First-principles data

1. magnesium metatitanate (R3m): PBEsol (remark: doubtful) calculated band gap 2.2 eV; vs observed: MgTiO3 (geikielite, R-3): band gap 3.7 eV
2. Y2AlN3 (Immm): PBEsol calculated band gap 0.6 eV
3. SnGeO$_4$ (Cmmm): TPSS formation energy -1.7 eV per atom
4. Ca$_2$PBr (P$\bar{6}$m2): PBEsol (remark: without LO-TO splitting) highest zone-center phonon 235 cm⁻¹
5. Tl$_2$TeI$_6$ (Fm$\bar{3}$m): MACE-MPA-0 (machine-learned potential) volume 45 Å³ per atom; vs observed: Tl2TeI6 (P21/c): volume 40.12 Å³/atom (diffraction)
6. La$_2$ScAlO$_6$ (P4/mmm), at 1.5 GPa: LDA lattice constant a 3.887 Å, lattice constant c 7.646 Å, density 6.406 g/cm³, mean distance to the nearest neighbour 2.048 Å, shortest distance from Al to its first shell of neighbours 1.797 Å, longest distance from Al to its first shell of neighbours 1.944 Å
7. TiFeCoPt (P4mm), uniaxial [110] strain of +2%: PBE density of states within about 0.2 eV of the Fermi level 0.907 states/eV per atom, mean Fermi velocity 2.144 10⁵ m/s, spin polarisation near the Fermi level -68.74 %, largest spin moment on one atom 2.270 μB, energy relative to the unstrained cell 3.272 meV/atom, uniaxial stress, positive in tension 4.142 GPa
8. rock-salt GaN (Fm-3m): r2SCAN+D3(BJ) energy relative to the wurtzite structure 377.0 meV/atom